Simulation summary

calcium zinc lead arsenide CaZnPbAs2 in R-3m by HSE06 with spin-orbit coupling => energy gap E_g from HSE06 with spin-orbit interaction 0.20 eV, signed inversion gap at the HSE06 level (positive if normal, negative if inverted) 0.20 eV
BeAl2Si34C36 in Cm by HSE06 => calculated bandgap energy 2.98 eV
Ti2SbN in Cmcm, (010) face by r²SCAN => surface energy σ 0.09 J m⁻²
V2O5 in P63/m by r2SCAN+D4 => compression modulus 40 GPa [observed: V2O5 (Pmmn): bulk modulus = 50 GPa]
wurtzite AgBr by r2SCAN+rVV10 => enthalpy of formation -0.36 eV per atom [observed: AgBr (Fm-3m): formation enthalpy = -23.99 kcal/mol (298 K)]
Zn7Ge(SH)16 in C2 by r²SCAN => shear modulus of elasticity 8 GPa, tensile modulus 20 GPa
titanium oxide Ti9O17 in Cm by r²SCAN (remark: the magnetic order is undecided) => magnetic moment 0.00 μB/atom
Ru11ReO47Br in P1 by optB86b-vdW => enthalpy of formation -0.80 eV per atom
Ac4TeSeS4 in P-3m1, bromine-for-sulfur substitution by a hydrogen-like model (on r2SCAN+rVV10's band mass) (remark: a hydrogen-like estimate) => deepest defect energy level above the VBM or below the CBM, whichever is closer (DFT-HSE06) 0.04 eV, bromine donor binding energy below the conduction band edge with the HSE06 hybrid functional 0.04 eV
copper indium selenide CuInSe2 in P2/m by r2SCAN+rVV10 => enthalpy of formation -0.44 eV per atom [observed: CuInSe2 (I-42d): formation enthalpy = -200 kJ/mol]
TiNiCu2 intermetallic in I4/mmm by r²SCAN => theoretical density 7.94 g/cm³, energy above the convex hull of competing phases 50 meV per atom, cohesive energy (E_coh) 4.46 eV per atom, total DOS at the Fermi energy 0.65 per eV per atom
BaMg2Bi2 in I4/mmm by r2SCAN+rVV10 => theoretical density 6.26 g/cm³, energy above the convex hull of competing phases 21 meV per atom, cohesive energy (E_coh) 2.96 eV per atom [observed: BaMg2Bi2 (Al2CaSi2 type, P-3m1): density = 5.95 g/cm³ (X-ray density)]
RhBi2 intermetallic in P31m by PBEsol => magnetic moment 0.00 μB/atom
lanarkite-type Pb2MoO5, (11-1) face by r²SCAN => surface energy σ 0.25 J m⁻²
Ba4Ta6O19 in I23 by r2SCANh => calculated smallest direct band-gap energy E_g,dir 3.25 eV, theoretical density 7.27 g/cm³, energy above the convex hull of competing phases 38 meV per atom
Heusler Rh2MnGe, (331) face by r²SCAN => surface energy σ 1.70 J m⁻²
Ba2LuSi2O2S4F3 in P4/mmm by r²SCAN => enthalpy of formation -2.68 eV per atom
cuprite Cu2O by HSE06 => cell volume per atom 13.1 A^3/atom [observed: volume = 12.97 Å³/atom (diffraction)]
Na2Ba2HgPo2Te in R-3m, neutral Te vacancy, Te-rich by r2SCAN+rVV10 => E_f 4.70 eV
NaLi2CaAlSiN4 in Pc by r²SCAN => shear modulus of elasticity 83 GPa, tensile modulus 199 GPa
strontium beryllium oxide Sr3BeO4 in R-3c by r²SCAN => compression modulus 94 GPa
LaSF in P63/mmc, (10-11) face by r²SCAN => surface energy σ 0.67 J m⁻²
PdZr8SbAs3Te8 in R-3m by r²SCAN => magnetic moment 0.00 μB/atom
Li4Ir3Al5 intermetallic in Imm2, (031) face by r²SCAN => surface energy σ 1.25 J m⁻²
AgGaOS in P21/c by r²SCAN => theoretical density 5.11 g/cm³, energy above the convex hull of competing phases 103 meV per atom, cohesive energy (E_coh) 3.89 eV per atom
bismuth platinum iodide BiPtI in P4/nmm by r2SCAN+rVV10 => compression modulus 39 GPa
MoSi2N4 in R3m by HSE06 => calculated smallest direct band-gap energy E_g,dir 2.61 eV, bandgap calculated with spin–orbit coupling (SOC) 2.26 eV [observed: MoSi2N4 (P-6m2): band gap = 1.94 eV (film, 2D layer grown by CVD)]
Hf5C3Bi2 in I4/mmm by r²SCAN => theoretical density 11.90 g/cm³, energy above the convex hull of competing phases 80 meV per atom, cohesive energy (E_coh) 6.62 eV per atom, total DOS at the Fermi energy 0.43 per eV per atom
manganese iron rhodium antimonide Mn2FeRh4Sb in I41/amd by r²SCAN => cell volume per atom 14.7 A^3/atom
hexagonal VSi2 by r²SCAN => compression modulus 188 GPa [observed: bulk modulus = 167.2 GPa (single crystal, Hill average of measured single-crystal elastic constants)]
Sr2NiPdB2N2 in P-4m2 by PBEsol => magnetic moment 0.00 μB/atom
CdSiP2 chalcopyrite by an optimally tuned hybrid (PBE-based, with a spin-orbit correction) => offset of the lowest direct gap above the band gap, calculated with the optimally tuned hybrid 0.00 eV